DFT results

## Cs2RbIrCl6 (Fm-3m)
MACE-MPA-0 (machine-learned potential) results
volume: 33.4 Å³ per atom

## Rb3AuI4 (Cmmm)
r²SCAN results
volume: 49.8 Å³ per atom

## Ta2Co (I4/mcm)
GGA-PBEsol results
density of states within about 0.2 eV of the Fermi level: 0.830 states/eV per atom

## TaNi3Al2 (P4/mmm)
revTPSS results
density of states within about 0.2 eV of the Fermi level: 0.663 states/eV per atom

## ZrVSn (I4/mmm)
HSE03 results
density of states within about 0.4 eV of the Fermi level: 0.518 states/eV per atom

## zinc-blende BP, uniaxial [110] strain of -1%
r2SCAN+D3(BJ)-ATM results
static dielectric constant: 8.8
expt.: unstrained BP (zincblende, F-43m): static permittivity 11 (300 K)

## PdNi2Al (P4/mmm), at a pressure of 5 GPa
r2SCAN+SOC results
net magnetic moment: 0.20 μB per atom

## Zn3HgS4 (P-43m)
ωB97X results
remark: doubtful: it includes the strain energy of another functional's geometry
energy of mixing from ZnS and HgS in the F-43m structure: 16.95 meV/atom

## GeSi5C6 (P31m)
GGA-PBEsol results
volume: 10.6 Å³ per atom

## Sn4S5 (I4/m)
PET-OMAD-S (machine-learned potential) results
elastic constant C44: 12.92 GPa
Poisson's ratio (Hill average): 0.325
longitudinal speed of sound in a polycrystal: 4.004 km/s
transverse speed of sound in a polycrystal: 2.037 km/s
elastic Debye temperature: 236.7 K

## MgZn2Cl6 (C2/m), using the MgCd2Cl6 cell parameters
HSE06+D3(BJ) results
remark: without LO-TO splitting
highest zone-center phonon frequency: 302 cm⁻¹

## 4Ha-TaSe2, -3% (0001) biaxial strain
HSE06+D3(BJ) results
calculated band gap: 0.00 eV
expt.: unstrained TaSe2 (P63/mmc): band gap 0 eV (a metal, no gap)

## CoTiNi2N (P4/mmm)
MACE-MPA-0 (machine-learned potential) results
bulk modulus: 177 GPa

## Cs2GaF5 (P4/mmm)
PBEsol+D3(BJ) results
hole mass (harmonic mean over directions): 3.949 m_e

## Ga7PBi6 (I-4m2)
r²SCAN results
density of states within about 0.4 eV of the Fermi level: 0.091 states/eV per atom

## WSSe (P-6m2)
HSE06+D3 results
volume: 19.0 Å³ per atom

## Ba3PtAu2Sb3 (R32), using the Ba3PtAu2As3 cell parameters
r2SCAN+rVV10 results
calculated band gap: 0.00 eV

## W2Nb2Ge3Si5 (P4mm)
optB88-vdW results
density of states within about 0.4 eV of the Fermi level: 0.285 states/eV per atom

## Ag2TlGaO4 (P-3m1)
MS-B86bl results
density of states within about 0.2 eV of the Fermi level: 0.224 states/eV per atom

## ordered Sc0.5Ga0.5N (Cm)
GGA-PBEsol results
lowest optical phonon at the zone centre (negative if imaginary): 131.6 cm⁻¹

## In2B3P2Sb3 (Imm2)
GGA-PBEsol results
remark: doubtful
density of states within about 0.2 eV of the Fermi level: 0.209 states/eV per atom

## HfZrAuAg (P4mm)
r2SCAN+SOC results
volume: 19.5 Å³ per atom

## In2Al2PAs3 (R3m)
GGA-PBEsol results
remark: without LO-TO splitting
highest zone-center phonon frequency: 414 cm⁻¹

## BeS (P-3m1), -2% (0001) biaxial strain
rVV10 results
remark: without LO-TO splitting
highest zone-center phonon frequency: 616 cm⁻¹

## BiSbNb2O8 (P-1)
r2SCAN+D3(BJ)-ATM results
mean electron effective mass: 1.73 electron masses

## La7In (Fm-3m), uniaxial [110] strain of +4.5%
AM05 results
volume: 33.4 Å³ per atom

## Rh3Cu (P4/mmm), using the Ag3Cu cell parameters
MS0 results
remark: doubtful
mean Fermi velocity: 3.590 10⁵ m/s

## La3FeBi (R3m), under biaxial strain of +2% in the (0001) plane, other dimensions fixed
MACE-MPA-0 (machine-learned potential) results
remark: without LO-TO splitting
highest zone-center phonon frequency: 106 cm⁻¹

## ZnIn2SnN4 (I-4), shear strain of +6.75% between the [100] and [001] directions
GGA-PBEsol results
calculated band gap: 0.00 eV

## Mg3Sc2Rh (P4/mmm)
AM05 results
remark: doubtful
density of states within about 0.2 eV of the Fermi level: 0.532 states/eV per atom

## Cs2Ca2SbBi (P4mm)
AK13 results
mean electronic relative permittivity: 5.206
long-wavelength refractive index (mean over directions): 2.282

## CoAgSn4 (P4/mmm)
PET-OMat-S (machine-learned potential) results
lowest optical phonon at the zone centre (negative if imaginary): 19.03 cm⁻¹